Cu2HgSiS4 (space group I-42m), pressure: 2 GPa
functional: r²SCAN
volume: 18.8 Å³ per atom

Lu3Ru2Al (space group P4/mmm), (001) biaxial strain, ε = -3.6%
functional: r²SCAN
volume: 18.9 Å³ per atom

Ni3Sn2In (space group Cmcm)
functional: GGA-PBEsol
density of states within about 0.4 eV of the Fermi level: 0.508 states/eV per atom

C5H12Cl2N4OZn (space group P-1)
functional: PET-OMat-S+D3(BJ) (machine-learned potential)
volume: 10.4 Å³ per atom
experiment: volume 11.14 Å³/atom (100 K, diffraction)

Zn3SeTe2 (space group C222)
functional: GGA-PBEsol
mean electron effective mass: 0.05 electron masses

LaSnSbO6 (space group P-31c)
functional: HSE
formation energy: -2.25 eV per atom

Zr6GaP2 (space group P-62m)
functional: r2SCAN+SOC
volume: 19.4 Å³ per atom

niobium carbide (space group F-43m)
functional: HISS
computed band gap: 0.00 eV
experiment: NbC (phase not stated): band gap 0 eV (a metal, no gap)

IrMn7 (space group Fm-3m), uniaxial strain ∥ [001]: -1%
functional: GGA-PBEsol
remark: doubtful
spin polarisation near the Fermi level: 6.57 %

Ta5W2 (space group I4/mmm)
functional: PET-OMat-S (machine-learned potential)
formation energy: -0.04 eV per atom

Rb2Mn2Nb4O13 (space group C2/m)
functional: r²SCAN
largest spin moment on one atom: 4.510 μB

Ba2HfBiO6 (space group P-1), (010) biaxial strain, ε = -1.6%
functional: r²SCAN
volume: 15.3 Å³ per atom

Be6CdHgTe8 (space group F-43m)
functional: TPSSh
computed band gap: 1.76 eV

MgSnSb2O8 (space group C2/m)
functional: GGA-PBEsol
computed smallest direct gap: 0.660 eV

UCaO4 (space group R-3m)
functional: PET-OMat-S (machine-learned potential)
volume: 13.0 Å³ per atom

C12H8N2S4 (space group P-1)
functional: optB88-vdW
computed band gap: 0.95 eV

RuCo3NiAg3 (space group P1), ordered P1 structure with 40% unlike-atom pairs
functional: r²SCAN
remark: doubtful
volume: 13.8 Å³ per atom

FeMn (space group R-3m)
functional: RPA@PBEsol
remark: not the ground state; doubtful: it includes the strain energy of another functional's geometry
energy relative to the Pmma structure: 77.77 meV/atom

BeCuGaSe3 (space group Cc), (001) biaxial strain, ε = +0.5%
functional: MACE-MPA-0 (machine-learned potential)
energy relative to the unstrained cell: 0.434 meV/atom
mean in-plane stress, positive in tension: 0.664 GPa

Ba2ZnS3 (space group Pnma)
functional: HSE
volume: 26.9 Å³ per atom
experiment: volume 26.74 Å³/atom (diffraction)

K2CaPbBr6 (space group Fm-3m)
functional: B3LYP
computed band gap: 4.99 eV

Ruddlesden–Popper Li2SrNb2O7 (space group I4/mmm)
functional: SCAN
mean electron effective mass: 0.44 electron masses

Y3CuSe6 (space group P-1)
functional: LDA
density of states within about 0.2 eV of the Fermi level: 0.229 states/eV per atom

Pt2PdSe6 (space group P-31m), under +2.25% shear between [11-20] and [1-100]
functional: rVV10
density of states within about 0.2 eV of the Fermi level: 0.286 states/eV per atom
energy relative to the unstrained cell: 1.607 meV/atom
shear stress: 1.059 GPa